{"compound": "monoclinic Ga3As2Sb", "space_group": "Pm", "method": "AM05", "remark": "doubtful: it includes the strain energy of another functional's geometry", "enthalpy of formation [eV per atom]": -0.3}
{"compound": "trigonal NbBGe2", "space_group": "P3m1", "system": "with the lattice vectors of VBGe2", "method": "PET-OMat-S (machine-learned potential)", "lowest q = 0 optical phonon frequency ν_opt (minus sign if imaginary) [cm-1]": 147.0}
{"compound": "tetragonal tin(IV) oxide (SnO2)", "space_group": "I4/m", "system": "-1.6% uniaxial strain parallel to [001]", "method": "vdW-DF-cx", "average volume per atom [Å^3/atom]": 16, "experiment": "unstrained SnO2 (P42/mnm): volume = 11.92 Å³/atom (diffraction)"}
{"compound": "orthorhombic Mg3CoSi2O8", "space_group": "Pmc2_1", "method": "PBEsol", "a-axis lattice constant [Å]": 5.989, "lattice constant b [Å]": 4.761, "lattice constant c [Å]": 10.14, "theoretical density [g/cm^3]": 3.631, "mean NN distance [Å]": 1.762}
{"compound": "cubic calcium titanium trioxide (CaTiO3)", "space_group": "Pm-3m", "method": "PBEsol", "remark": "without LO-TO splitting", "highest optical phonon frequency at Γ [cm-1]": 590}
{"compound": "LiMnPO4", "space_group": "R-3", "method": "SCAN", "remark": "not the ground state", "maximum spin magnetic moment on a single atom [μ_B]": 4.544, "experiment": "LiMnPO4 (olivine, Pnma): ordered moment = 4.29 μB (for Mn)"}
{"compound": "gamma-TiCu", "space_group": "P4/nmm", "method": "r²SCAN", "N(E) within ~0.2 eV of E_F [states/eV per atom]": 0.588, "⟨v_F⟩ [10⁵ m/s]": 3.850}
{"compound": "hexagonal YHf2Zr", "space_group": "P-6m2", "method": "PBEsol", "remark": "without LO-TO splitting", "highest optical phonon frequency at Γ [cm-1]": 156}
{"compound": "hexagonal boron nitride (BN)", "space_group": "P6_3/mmc", "system": "+3.6% biaxial strain in (0001), no Poisson relaxation", "method": "PBEsol", "remark": "doubtful", "hole effective mass (harmonic mean over directions) [m₀]": 1.191}
{"compound": "tetragonal Na4RhO4", "space_group": "I4/m", "method": "MACE-MPA-0 (machine-learned potential)", "average volume per atom [Å^3/atom]": 14}
{"compound": "orthorhombic RbYOSe", "space_group": "Pmm2", "method": "PBEsol", "theoretical density [g/cm^3]": 3.795, "mean NN distance [Å]": 2.463, "a-axis lattice constant [Å]": 3.765, "lattice constant b [Å]": 4.625, "lattice constant c [Å]": 6.769, "⟨d_NN⟩ (Y site, 2-fold coordination) [Å]": 2.144}
{"compound": "Ag3AsSe3", "space_group": "R3c", "system": "-1% biaxial strain in the (0001) plane", "method": "PET-MAD-S 1.6 (machine-learned potential)", "average volume per atom [Å^3/atom]": 24, "experiment": "unstrained Ag3AsSe3 (R3c): volume = 23.06 Å³/atom (diffraction)"}
{"compound": "rhombohedral YGaO3", "space_group": "R-3", "system": "R-3 site ordering, fraction of unlike pairs = 43%", "method": "PBEsol", "theoretical density [g/cm^3]": 5.662, "mean NN distance [Å]": 2.037, "a-axis lattice constant [Å]": 5.409, "lattice constant c [Å]": 28.70}
{"compound": "tetragonal SnSi5", "space_group": "I-4m2", "system": "with the lattice vectors of GeSi5", "method": "PET-MAD-S 1.6 (machine-learned potential)", "remark": "without LO-TO splitting", "highest optical phonon frequency at Γ [cm-1]": 537}
{"compound": "rock-salt SrTe", "space_group": "Fm-3m", "method": "PBEsol", "average volume per atom [Å^3/atom]": 36}
{"compound": "monoclinic GeSi3", "space_group": "P2/m", "system": "-1% uniaxial strain parallel to [100]", "method": "PBE", "remark": "doubtful: the gap is so narrow that the bands may be inverted", "hole effective mass (harmonic mean over directions) [m₀]": 0.206}